First-principles data

tetragonal ordered Hf0.25Ti0.75Zn in P4/mmm, tetragonal, neutral Hf_Ti (site 1 of 2), 32-atom cell, from the pure elements by SevenNet-l3i5+D3(BJ) (machine-learned potential) => formation enthalpy 0.10 eV
Ru2Pt2NiAl5 in P4/mmm, (110) surface, 6.4 Å film by PBEsol (remark: doubtful) => electronic DOS in a window of about ±0.2 eV centered on the Fermi energy 0.495 states/eV per atom
orthorhombic Zn2NBr in Pna2_1, orthorhombic, (100) surface, 15.5 Å film by HISS+SOC => computed lowest direct bandgap 3.344 eV; vs measured: bulk Zn2NBr (Pna21): band gap 3.28 eV
rhombohedral Mo3Co3Al2 in R32, rhombohedral, (10-10) surface, 6.0 Å film by PBEsol => surface energy per unit area 2.52 J/m^2
tetragonal ScNi2P2 in I4/mmm, tetragonal by PET-OMat-S (machine-learned potential) => GH 66.63 GPa, E_Hill 175.2 GPa, elastic constant C11 252.6 GPa, elastic constant C12 71.59 GPa, elastic constant C13 128.4 GPa, elastic constant C33 270.6 GPa
Cs2UBr6 in Fm-3m by PBEsol+U => largest local spin magnetic moment μ_spin 2.119 Bohr magnetons
tetragonal Hf3Ge2 in P4/mbm, tetragonal, Ca_Hf (4-fold site), 1 in 18 by BLYP (remark: doubtful: it includes the strain energy of another functional's geometry) => energy of substitution 0.96 eV
monoclinic RbNbOBr4 in C2, monoclinic, Ba_Rb, 1 in 4 by r²SCAN+rVV10 => energy of substitution -2.13 eV